First-principles data

Within DFT-HSE06, Cs3AuSn4 (R3m) is found to have a computed Eg (direct) of 1.49 eV.

Within DFT-HSE06, CaLu2O4 (R-3m) is found to have a computed Eg (direct) of 5.64 eV.

Within r2SCAN+U+rVV10, KFePO4 (Pmn21) is found to have a computed Eg (direct) of 2.94 eV.

RbLiO (Pnma) was studied in DFT-HSE06, where its computed Eg (direct) equals 3.90 eV.

Within r2SCANh, Lu2SeF4 (R-3m) is found to have a computed Eg (direct) of 4.66 eV and a ρ of 8.81 g/cm³.

LiPdGaF6 (P-31c) was studied in DFT-r2SCAN, where its computed Eg (direct) equals 2.59 eV.

RaMgCl4 (I41/a) was studied in DFT-HSE06, where its computed Eg (direct) equals 6.51 eV.

Within DFT-HSE06, ThTeSe2 (P21/m) is found to have a computed Eg (direct) of 1.40 eV.

Within DFT-PBE, BaSiO3 (Pnma) is found to have a computed Eg (direct) of 4.15 eV.

In experiments on KLaTiO4 (P4/nmm), the band gap is 4.09 eV (powder). layered perovskite KLaTiO4 was studied in DFT-PBE, where its computed Eg (direct) equals 2.51 eV.

Within DFT-HSE06, LiCuI2 (P3m1) is found to have a computed Eg (direct) of 3.25 eV.

RbNaPtAs2 (Pbcm) was studied in DFT-HSE06, where its computed Eg (direct) equals 1.80 eV.

Within DFT-r2SCAN, Rb2CaCuF6 (P4/mmm) is found to have a computed Eg (direct) of 0.64 eV.

Within r2SCAN+D4, Si4H11Cl3 (P1) is found to have a computed Eg (direct) of 3.31 eV.

When BiSeI (Pnma) is measured, the smallest direct gap is 1.39 eV (film, room-temperature photoluminescence peak). BiSeI (Pnma) was studied in DFT-HSE06, where its computed Eg (direct) equals 2.22 eV.

ScUF8 (P-4) was studied in r2SCAN+U, where its computed Eg (direct) equals 1.54 eV.